First-principles data

Q: What does HSE give for ordered Ga₂.₅Al₀.₅N₂Sb (Pmm2)?
A: The density of states N(E) averaged over approximately EF ± 0.4 eV is 0.119 states/eV per atom.

Task: estimate the optPBE-vdW result for ordered ZrVSn₀.₅Ge₀.₅ (Imma).
Answer: cell volume per atom 18.5 Å³/atom

Task: estimate the LDA result for ZnRh₂Ba₂ (Immm).
Answer: density of states N(E) averaged over approximately EF ± 0.2 eV 0.391 states/eV per atom

Task: estimate the vdW-DF2 result for SnSrBa (F4̄3m).
Answer: ΔEf -0.62 eV/atom

Task: estimate the r²SCAN result for Ag₃Ni₂Zr (P6/mmm) (with the lattice vectors of ZrNi₂Zn₃).
Answer: magnetization M 0.00 μB/atom

Q: What does MACE-MPA-0 (machine-learned potential) give for A15 AuTa₃ (+1% biaxial (001) strain at constant perpendicular cell length) (remark: without LO-TO splitting)?
A: The highest optical phonon frequency at Γ is 87 cm-1.

Task: estimate the r²SCAN result for SnMnLa₂ (R3m) (remark: not the ground state; without LO-TO splitting).
Answer: highest optical phonon frequency at Γ 194 cm-1

Q: What does HSE give for WMnB₄ (Immm)?
A: The cell volume per atom is 8.7 Å³/atom.

Q: What does PET-OMat-S (machine-learned potential) give for half-Heusler SnPdHf (biaxial ε∥ = +1.2%, (111) plane)?
A: The cell volume per atom is 21.8 Å³/atom.
In experiments on unstrained SnPdHf (F-43m), the volume is 20.83 Å³/atom (diffraction).

Q: What does HSE give for SnKH (Ama2)?
A: The ΔEf is -0.18 eV/atom.

Task: estimate the GW (G0W0 from r²SCAN) result for GaMnInF₆ (P312) (biaxial ε∥ = -3%, (0001) plane).
Answer: calculated band-gap energy 5.89 eV

Q: What does DD-RSH-CAM give for InAl3P2As2 (P-4m2)?
A: The calculated band-gap energy is 2.04 eV.